We ran DFT (LDA) on a 2D sheet of indium(II) selenide in R3m, no. 160 (2L) and found that its E_vac − E_VBM is 5.86 eV.

We ran DFT (LDA) on Ta3Nb2C5 in C2/m and found that its density of states within about 0.4 eV of the Fermi energy is 0.343 states/eV per atom.

When RuCoPdNiSi8 in Cm is calculated with DFT (r2SCAN), the volume per atom is 14.1 Å³/atom.

We ran PBE+D3(BJ) on the (11-20) surface of InGaAlAs3 in P3m1 (8.2 Å film) (remark: doubtful: it includes the strain energy of another functional's geometry) and found that its γ_surf is 0.74 J/m².

When a (112̄0)-oriented Al₃Ga₂Sb₄As surface in R3m, no. 160 (t_film = 8.7 Å) is calculated with DFT-PBE, the γ_surf is 0.49 J/m².

We ran MACE-MPA-0 (machine-learned potential) on a (110)-oriented intermetallic FeRu surface in P4/mmm, no. 123 (t_film = 7.3 Å) and found that its γ_surf is 2.32 J/m².

We ran HSE06@PBE on a (112̄0)-oriented CuPt-type AlInP₂ surface (t_film = 6.1 Å) and found that its E_vac − E_VBM is 5.88 eV.

We ran SevenNet-l3i5 (machine-learned potential) on ZnMg₃SeS₃ in Pm3̄m, no. 221 and found that its incompressibility is 71 GPa.

When the (10-10) surface of LuY in R-3m (7.0 Å film) is calculated with DFT-PBEsol, the nearest-neighbor distance averaged over all atoms is 3.277 angstrom, the extent of the slab's atomic coordinates along the surface normal is 5.571 angstrom and the minimum nearest-neighbour distance is 3.198 angstrom.

When neutral platinum on the nickel site (site 4 of 5) in IrPt₂Ni₅Si₈ (iridium platinum nickel silicide) in Pm, no. 6 (calculated in a cell of 32 atoms) is calculated with DFT (r2SCAN), the density of states within about 0.4 eV of the Fermi energy is 0.238 states/eV per atom.

We ran HSE06@PBE on the (100) surface of Ga3Al2P2As3 in Imm2 (4.0 Å film) and found that its E_vac − E_VBM is 5.98 eV.

Experimentally, CuCl2 (C2/m) has an ordered moment of 0.5 μB (monoclinic layered, for Cu, 2 K, neutron powder diffraction). When tolbachite (CuCl2) in C2/m is calculated with LDA+U, the largest single-site spin moment (m_max) is 0.510 Bohr magnetons.

We ran LAK on Sn2SiC in Pmn21 and found that its density of states within about 0.4 eV of the Fermi energy is 0.318 states/eV per atom.

We ran rigid-ion Morse (force field) on a (100) slab of MgZnO₂ (magnesium zinc oxide) in Cmmm, no. 65 (t_film = 11.8 Å) and found that its γ_surf is 2.90 J/m².

When Zr substituting for Ti in Ti2WSi6 in C222 (1 in 8) is calculated with DFT-PBEsol, the substitutional energy is 0.41 eV.

We ran DFT-PBE on intermetallic RuIn₃ in P4₂/mnm, no. 136 and found that its calculated band gap is 0.26 eV.